| Crystal | Symmetry | System | experimental value | Method | Remark | Result |
|---|---|---|---|---|---|---|
| 2H-gallium(III) antimonide | - | - | GaSb (F-43m): Poisson's ratio = 0.248 (isotropic average of measured elastic constants), longitudinal speed of sound = 4.3 km/s, transverse speed of sound = 2.52 km/s, Debye temperature = 265 K (bulk value); GaSb (zincblende, F-43m): hardness = 450 kgf/mm² | DFT-PBE | - | c44 23.17 GPa; VRH Poisson's ratio 0.242; hardness (Vickers, empirical estimate) 4.222 GPa; longitudinal wave velocity of the polycrystalline aggregate 3.938 km s⁻¹; polycrystalline shear wave velocity 2.297 km s⁻¹; ΘD (elastic) 244.1 K |
| LaYGeI2 | - | ultrathin sheet, +1.5% in-plane biaxial strain | - | HSE06@PBE | - | calculated band gap 0.86 eV |
| HfReS3Se | P3m1, #156 | - | - | PBE+D3(BJ) | - | cell length a 3.397 Å; c-axis lattice parameter 11.97 Å; calculated density 7.493 g/cm3; average nearest-neighbor distance 2.486 Å; smallest first-neighbour distance of hafnium 2.505 Å; maximum first-shell bond length around hafnium 2.646 Å |
| ordered Hg0.5Cd0.5S0.5Te0.5 | P-4m2, #115 | - | - | DFT (r2SCAN) | - | bulk elastic modulus 48 GPa |
| ordered Ga0.5Al0.5P | P-4m2, #115 | - | - | DFT-PBE | - | calculated density 3.155 g/cm3; average nearest-neighbor distance 2.382 Å; cell length a 3.896 Å; c-axis lattice parameter 5.500 Å; mean distance between the phosphorus site and the 4 closest atoms 2.385 Å |
| CoCuAl3 | P3m1, #156 | (11-20)-plane biaxial strain: +1% | - | DFT-PBEsol | - | electronic DOS in a window of about ±0.2 eV centered on the Fermi energy 0.279 states/eV per atom; ΔE vs. the undeformed cell 2.351 meV atom⁻¹; mean biaxial stress (tension positive) 2.734 GPa |
| PtCo7Ge7Si | Cm, #8 | - | - | DFT-PBEsol | - | smallest first-neighbour distance of cobalt 2.285 Å; maximum first-shell bond length around cobalt 2.950 Å |
| Fe5NiO8 | R-3m, #166 | (10-10)-plane biaxial strain: +1.5% | - | DFT-PBE | not the ground state; doubtful: the run may have ended in a false, metastable or unconverged electronic or spin state | calculated density 5.540 g/cm3; average nearest-neighbor distance 1.938 Å; smallest first-neighbour distance of iron 1.927 Å; maximum first-shell bond length around iron 1.999 Å; relative change in the (10-10) interplanar spacing -1.714 % |
| LiPd7 | Fm-3m, #225 | - | - | DFT (r2SCAN) | - | electronic DOS in a window of about ±0.2 eV centered on the Fermi energy 1.423 states/eV per atom; GH 48.03 GPa; aggregate Young's modulus Y (VRH) 131.1 GPa; c11 200.1 GPa; c12 142.6 GPa; c44 67.73 GPa |
| MnPd2Ni | Pmm2 | - | - | DFT (LDA) | - | electronic DOS in a window of about ±0.2 eV centered on the Fermi energy 1.351 states/eV per atom; Fermi velocity averaged over the Fermi surface 2.184 10⁵ m/s; spin polarization ratio near the Fermi energy 25.53 %; highest spin magnetic moment among all atomic sites 3.247 μB |
| NaCrP2S7 | C2, #5 | (001)-plane biaxial strain: +2.4% | - | DFT-PBE | - | cell length a 8.852 Å; b-axis length 9.989 Å; c-axis lattice parameter 6.607 Å; calculated density 2.117 g/cm3; average nearest-neighbor distance 2.179 Å; smallest first-neighbour distance of phosphorus 2.036 Å |
| YTaO4 (yttrium orthotantalate) | P-4m2, #115 | 6 GPa | YTaO4 (P2/c) at ambient pressure: volume = 12.21 Å³/atom (diffraction) | SevenNet-l3i5 (machine-learned potential) | - | V/N 11.2 Å³ per atom |
| LuAlN2 | P4/mmm, #123 | - | - | PBE0@PBE | - | calculated direct band gap 2.563 eV |
| MoNiSiGe | Pmm2, #25 | - | - | DFT-PBEsol | - | calculated band gap 0.00 eV |
| MnGa4 | Im-3m | - | ordered moment = 0.8 μB (for Mn, at 1.5 K, by neutron powder diffraction, on a polycrystal) | MS2 | - | highest spin magnetic moment among all atomic sites 1.349 μB |
| ordered Mg0.5Zn0.5Te | P-4m2, #115 | (110)-plane biaxial strain: +1.6% | - | SCAN | - | electron band mass 0.14 mₑ |